Within DFT (PBE), a (001) slab of naquite (FeSi) (8.8 Å thin film) (remark: doubtful) is found to have a WF of 4.6 eV. Within DFT (PBE), the (010) surface of Rh2SiGe (Pmc21) (6.4 Å film) is found to have a WF of 4.2 eV. Within DFT (PBE), a two-dimensional (2D) nanosheet of TaS<sub>2</sub> (R-3m) (3 ML) is found to have a WF of 5.2 eV. When TaS2 (P63/mmc) is measured, the work function is 5.6 eV. A two-dimensional (2D) nanosheet of graphite (C) (P6<sub>3</sub>/mmc) (2 ML) was studied in DFT-LDA (remark: doubtful), where its WF equals 4.5 eV. In experiments on C (graphene, P63/mmc), the work function is 4.34 eV (monolayer, film). A (001) slab of CuAl<sub>5</sub> (~13 Å thick ({111} of the parent cubic lattice), outermost Al replaced by Ga) was studied in RPBE, where its WF equals 3.9 eV. Within revPBE, a (001) slab of C49-TiSi<sub>2</sub> (7.1 Å thin film) is found to have a WF of 4.3 eV. Measurements on TiSi2 (Fddd) find a work function of 3.95 eV. Within LDA+SOC, a (001) slab of MgPt<sub>2</sub>Al (~10 Å thick, indexed on the ordered crystal's axes, outermost Mg replaced by Cd) is found to have a WF of 4.6 eV. A (001) slab of rock-salt InN (9.3 Å thin film) was studied in DFT-LDA (remark: doubtful), where its WF equals 4.6 eV. A (110) slab of Nb<sub>4</sub>V<sub>2</sub>C<sub>3</sub> (C2/m) (9.0 Å thin film) was studied in DFT (PBE), where its WF equals 3.2 eV. Within revPBE, a (110) slab of α′-CoFe (6.0 Å thin film) is found to have a WF of 4.4 eV. A (110) slab of Ta<sub>2</sub>MoCo (Fm-3m) (8.9 Å thin film) was studied in DFT-LDA, where its WF equals 4.5 eV. Within PW91, a (11-20) slab of HfZr (P-6m2) (7.9 Å thin film) is found to have a WF of 3.1 eV. A (100) slab of D023 ZrAl<sub>3</sub> (I4/mmm) (10.0 Å thin film) was studied in DFT-LDA, where its WF equals 4.4 eV. Experimentally, ZrAl3 (phase not stated) has a work function of 3.31 eV (1400 K, approximate). Within DFT (PBE), a (001) slab of NiCu<sub>2</sub> (Immm) (11.2 Å thin film) is found to have a WF of 4.6 eV. A two-dimensional (2D) nanosheet of WReS<sub>4</sub> (Cm) (number of layers: 1) was studied in PBE+D3(BJ), where its WF equals 4.4 eV. Within vdW-DF-C09, a (110) slab of vacancy-ordered double perovskite Cs<sub>2</sub>WCl<sub>6</sub> (14.3 Å thin film) is found to have a WF of 4.1 eV.